First-principles data

According to Boltzmann equation in PET-MAD, on a structure that the potential relaxed and DFT didn't, Rb3Zn7TlSn6Sb10 (space group R3c) (temperature: 300) has a share of the lattice thermal conductivity that is tunnelling between modes at 300 K by the Boltzmann equation in a learned potential of 43.00 %, a share of the heat-carrying phonons' scattering that is by four-phonon collisions at 300 K by the Boltzmann equation in a learned potential of 14.0 %, a free path beyond which half of the heat is carried at 300 K by the Boltzmann equation in a learned potential of 5.5 nm, a lattice thermal conductivity along a at 300 K by the Boltzmann equation in a learned potential of 0.33 W/(m K), a lattice thermal conductivity along b at 300 K by the Boltzmann equation in a learned potential of 0.33 W/(m K) and a lattice thermal conductivity along c at 300 K by the Boltzmann equation in a learned potential of 0.31 W/(m K).

According to r2SCAN+U, K2NaWF6 (space group Fm-3m) has a volume of 15.4 Å³/atom.

At the Boltzmann equation in r2SCAN level, Al6TeO12 (space group P-1) shows a share of the lattice thermal conductivity that is tunnelling between modes at 300 K by the Boltzmann equation in r2SCAN of 4.69 %, a ratio of the best direction's lattice thermal conductivity to the worst's at 300 K by the Boltzmann equation in r2SCAN of 2.10, a lattice thermal conductivity in r2SCAN at 300 K in the worst direction of 10.1 W/(m K), a mean width of the phonons, as a share of their frequency, at 300 K by the Boltzmann equation in r2SCAN of 0.78 % and a mean lattice thermal conductivity at 300 K by the Boltzmann equation in r2SCAN of 15.84 W/(m K).

At the r²SCAN level, the (101) face of NbWGeSi3 (space group P4mm) shows a surface energy of 2.04 J/m2.

In the lab, NaAsSe2 (Pc) shows a band gap of 1.75 eV (powder, optical absorption edge). According to HSE06, NaAsSe2 (space group Cc) has a theoretical least direct gap of 1.82 eV.

At the HSE06 level, MgZnO2 (space group P3m1) (temperature: 300) shows a lattice thermal conductivity along c at 300 K by the Boltzmann equation in HSE06 of 38.64 W/(m K).

At the phonons at Γ and the response to a field (r2SCAN+rVV10) level, Tl2InGaTe4 (space group P4/nbm) (temperature: 600, carriers: electrons, doping: 19) shows a static permittivity, as AMSET was given it of 32.6 and a polar phonon's effective energy of 9 meV.

At the r²SCAN level, Y2Mo3O12 (space group R-3c) shows a formation energy of -2.72 eV/atom.

At the AMSET (on r2SCAN's bands) level, rutile hafnium(IV) oxide (space group P4_2/mnm) (wavelength: 213, thickness: 1200, diameter: 40, bias: 3, gap: HSE06, bands: semilocal) shows a mobility of electrons in the photodiode of 45.0 cm²/(V s) and a mobility of holes in the photodiode of 14.4 cm²/(V s).

At the Boltzmann equation in the hybrid HSE06, with N's mass set to 4 level, rocksalt yttrium(III) nitride (temperature: 300, mass of: N, mass: 4.0) shows a mean lattice thermal conductivity at 300 K by the Boltzmann equation in HSE06, with one element's mass changed of 41.58 W/(m K), a lattice thermal conductivity in its best direction at 300 K by the Boltzmann equation in HSE06, with one element's mass changed of 41.58 W/(m K), a lattice thermal conductivity in its worst direction at 300 K by the Boltzmann equation in HSE06, with one element's mass changed of 41.58 W/(m K), a ratio of the best direction's lattice thermal conductivity to the worst's at 300 K by the Boltzmann equation in HSE06, with one element's mass changed of 1.00, a mean lattice thermal conductivity with one isotope of each element at 300 K by the Boltzmann equation in HSE06, with one element's mass changed of 41.58 W/(m K) and a mean width of the phonons, as a share of their frequency, at 300 K by the Boltzmann equation in HSE06, with one element's mass changed of 1.21 %.

In experiments on ZnO (F-43m), the band gap is 3.27 eV (zinc blende). According to HSE06, B3 zinc monoxide has a theoretical band gap of 2.40 eV.

At the Boltzmann equation in r2SCAN level, Cs3WMoN5 (space group R3c) (temperature: 300) shows a mean lattice thermal conductivity at 300 K by the Boltzmann equation in r2SCAN of 0.72 W/(m K), a lattice thermal conductivity in its worst direction at 300 K by the Boltzmann equation in r2SCAN of 0.59 W/(m K), a ratio of the best direction's lattice thermal conductivity to the worst's at 300 K by the Boltzmann equation in r2SCAN of 1.62, a mean width of the phonons, as a share of their frequency, in r2SCAN at 300 K of 5.0 % and a share of the lattice thermal conductivity that is tunnelling between modes in r2SCAN at 300 K of 48 %.

As measured, Li3PO4 (orthorhombic) has a density of 2.46 g/cm³ (298 K). At the r2SCAN+rVV10 level, lithium orthophosphate (space group Cmcm) (nonmagnetic calculation) shows a density of 2.45 g/cm³ and a cohesive energy of 5.07 eV/atom.

At the HSE06, on the structure from r2SCAN+rVV10, of the electrons alone, at long wavelengths level, Pb3Hf2S7 (space group Pnma) shows a birefringence in HSE06 of 0.062 and a refractive index in HSE06 of 2.877.

According to Meep, on r2SCAN, CaReB4 (space group Pbam) (gap: own) has a mask's difference in best focus between two pitches of 5.5 nm and a contrast of the mask's dense lines of 97.0 %.

According to r²SCAN, MgAl2GeN4 (space group Pmn21) (temperature: 300) has a lattice thermal conductivity along c at 300 K by the Boltzmann equation in r2SCAN of 93.88 W/(m K).

At the r2SCAN+D4 level, Ga4O3(AsO4)2 (space group P1) shows a theoretical band gap of 2.67 eV.

At the r2SCANh level, Bi2Ti3O9 (space group C2/c) shows an electronic permittivity of 6.10, a lowest optical vibration at Γ of -80 cm⁻¹ and a highest vibration at Γ, with the longitudinal shift of 1046 cm⁻¹.

At the HSE06 level, Ag5Mn4Ga5CrTe15 (space group Cm) shows a largest atomic moment of 4.45 μB, a magnetisation of 0.05 T and a lead of parallel spins over the best other order of -24 meV per magnetic atom.

According to r2SCAN+rVV10, the (100) surface of Pb2S5 (space group C2) has a surface energy of 0.18 J/m2.

According to r²SCAN, Bi3Co3O11 (space group Pn-3) has a shear modulus of 79 GPa and a Young's modulus of 205 GPa.

At the HSE06 level, La2Be2SiO7 (space group C2/c) shows a volume of 11.4 Å³/atom.

When La2W3O12 (alpha, modulated scheelite-type, C2/c) is measured, the highest zone-centre phonon is 950 cm⁻¹ (powder, 300 K, Raman scattering). At the r2SCAN0 level, La2W3O12 (space group Ia-3d) (remark: without LO-TO splitting) shows a highest zone-center phonon of 1027 cm-1.

At the r²SCAN level, Ru2Os4Ir (space group P6_3/mmc) shows a volume of 13.9 Å³/atom.

At the r²SCAN level, the (101) surface of VTc4Si3 (space group I4/mcm) shows a work function of 4.69 eV.

At the HSE06 level, NdYbHf2Si8C3N11 (space group P1) (remark: 4f levels left out) shows a theoretical least direct gap of 2.24 eV.

According to r²SCAN, GeSi (space group R-3m) has a bulk modulus of 84 GPa.

At the r²SCAN level, Mn4Al3Si5 (space group P2) shows a density of 5.02 g/cm³, an energy above competing phases of 87 meV/atom, a cohesive energy of 4.13 eV/atom and a states at Fermi level of 0.16 per eV per atom.

At the r2SCAN+rVV10 level, Sc2GeSi (space group Amm2) shows a shear modulus of 73 GPa and a Young's modulus of 177 GPa.

According to r²SCAN, LuSb3O6 (space group Pc) has a magnetic moment of 0.00 μB/atom.

At the HSE06+D3 level, Sr2CaH6 (space group P-3m1) shows a theoretical band gap of 1.42 eV.

According to Boltzmann equation in the hybrid HSE06, Cs2Te3 (space group Pnma) has a mean width of the phonons, as a share of their frequency, at 300 K by the Boltzmann equation in HSE06 of 7.22 %.